Computed values

According to r²SCAN, Na3Be3SiAs2 [P-6m2] has a highest magnetic moment on any atom of 0.07 Bohr magnetons, a spontaneous magnetization of 0.03 T, a magnitude of the spin polarization at the Fermi level of 10 % and a lowest energy among non-FM spin configurations, referenced to FM of 6.4 meV per magnetic atom.

According to a Pourbaix diagram (r²SCAN, with tabulated energies of ions and oxides), Zn3SnO2N2 [Pm] (pH: 7) has a ΔG_pbx (pH 7, 1.23 V) of 1.41 eV atom⁻¹, a fraction of atoms, not counting oxygen and hydrogen, that pass into solution or the gas phase at pH 7 and a potential of 1.23 V of 83 % and a volume of O-bearing solid corrosion products normalized to the volume of material consumed (pH 7, 1.23 V) of 0.4.

According to RPBE, CsBrO4 [I41/amd] (compare: mixture) has a V0 (RPBE) of 25.20 Å3/atom and a RPBE enthalpy of formation ΔHf at 0 K of -0.303 eV atom⁻¹. When CsBrO4 (I41/amd) is measured, the volume is 20.42 Å³/atom (diffraction).

According to HSE, SrPbLu2O6 [R3] has a theoretical E_gap of 3.60 eV.